First-principles data

* tetragonal ordered CaAl0.5Ga0.5N (P4mm, tetragonal): PET-MAD-S 1.6 (machine-learned potential) atomic volume 15.9 Å³/atom
* triclinic C46H26Br6N8O12 (P-1, triclinic): rVV10 cell length a 9.959 Å, unit-cell parameter b 10.10 Å, lattice parameter c 12.02 Å, ρ 2.035 g/cc, avg. NN distance rNN 1.223 Å, shortest N–neighbor distance in the first coordination shell 1.066 Å
* omega-phase titanium: PET-OMat-S (machine-learned potential) atomic volume 17.1 Å³/atom; vs lab value: Ti (P63/mmc): volume 17.64 Å³/atom (diffraction)
* tetragonal AsBa3Br2Cl (P4/mmm, tetragonal), fixed Sr3AsClBr2 cell: r2SCAN+rVV10 computed band gap Eg 0.62 eV
* orthorhombic CaFeSi2 (Cmcm, orthorhombic), P = 7.5 GPa: MACE-MPA-0 (machine-learned potential) atomic volume 16.1 Å³/atom
* ordered SnSe0.75Te0.25, atomically thin sheet: r2SCAN computed direct band gap 1.390 eV
* orthorhombic BiPbPd6 (Cmmm, orthorhombic), ordered, space group Cmmm: MACE-MPA-0 (machine-learned potential) transverse wave speed cT in a polycrystalline solid 1.775 km s⁻¹, Debye temperature from elastic constants 228.2 K
* Y9Al3SO2 (P-3m1), +0.75% uniaxial strain along [0001]: PET-OMat-S (machine-learned potential) atomic volume 23.1 Å³/atom